Computed values

Task: estimate the DFT (r2SCAN) result for Co$_{2}$InAg$_{3}$Cu$_{4}$ (space group Amm2).
Answer: near-Fermi-level density of states (DOS, window half-width ≈ 0.4 eV) 0.417 states/eV per atom, electron spin polarization in an energy window around E$_{F}$ -29.85 % and maximum local spin moment 1.832 Bohr magnetons

Task: estimate the r2SCAN+D3(BJ) result for a neutral Ge-on-Mg antisite (site 2 of 3) in Sr2Mg4InGe3 (space group P-4m2) (30-atom cell).
Answer: near-Fermi-level density of states (DOS, window half-width ≈ 0.4 eV) 0.213 states/eV per atom

Task: estimate the DFT (r2SCAN) result for neutral As on the Al site (site 2 of 2) in InAl$_{2}$BAs$_{4}$ (space group R3m) (periodic cell with 32 atoms).
Answer: avg. 1NN radial relaxation around the defect (+ outward, − inward) 0.122 Å and largest displacement of a host atom 0.144 Å

Q: What does vdW-DF2 give for a Fe atom occupying a Cr lattice site in barium chromate(V) (Ba$_{3}$Cr$_{2}$O$_{8}$) (space group R$\bar{3}$m) (1 out of 4) (remark: doubtful: it includes the strain energy of another functional's geometry)?
A: The ΔE$_{sub}$ is 3.17 eV.

Q: What does DFT-PBEsol give for Mg$_{4}$La$_{2}$PtLi (space group Pm)?
A: The near-Fermi-level density of states (DOS, window half-width ≈ 0.4 eV) is 0.667 states/eV per atom.

Q: What does DFT-PBEsol give for TiVO4 (space group P21/m)?
A: The modulus of rigidity (Hill average) is 27.21 GPa, the Young's modulus (Voigt–Reuss–Hill average) is 72.26 GPa, the maximum local spin moment is 0.709 Bohr magnetons, the Poisson's ratio (Voigt–Reuss–Hill average) is 0.328, the polycrystalline longitudinal sound velocity is 6.122 km/s and the transverse wave speed c$_{T}$ in a polycrystalline solid is 3.098 km/s.

Task: estimate the SOGGA result for Zr$_{3}$GaN$_{2}$ (space group P6$_{3}$/mmc).
Answer: near-Fermi-level density of states (DOS, window half-width ≈ 0.4 eV) 0.439 states/eV per atom

Q: What does rev-vdW-DF2 give for the (11$\bar{2}$0) surface of Mg$_{3}$Pd$_{4}$Al$_{2}$ (space group P$\bar{3}$m1) (8.7 Å thick layer) (remark: doubtful: it includes the strain energy of another functional's geometry)?
A: The surface energy per unit area is 1.20 J/m2.

Task: estimate the hybrid DFT (HSE06) result for the (11-20) surface of Cd3Zn2Se2Te3 (space group R3m) (4.4 Å film).
Answer: ionization energy 6.05 eV

Q: What does DFT (LDA) give for silver gallium disulfide (AgGaS$_{2}$) (space group Fdd2)?
A: The calculated bandgap energy is 0.87 eV.
Measurements on AgGaS2 (I-42d) find a band gap of 2.65 eV.

Task: estimate the DFT-PBEsol result for a neutral Y monovacancy (next to 1 Bi, 7 Mg and 6 Y) in Mg$_{5}$Y$_{6}$Bi (space group Immm) (periodic cell with 24 atoms).
Answer: near-Fermi-level density of states (DOS, window half-width ≈ 0.4 eV) 0.924 states/eV per atom

Task: estimate the HISS result for K2NiF4-type calcium orthosilicate (space group I4/mmm).
Answer: calculated direct gap E$_{g}$,dir 7.902 eV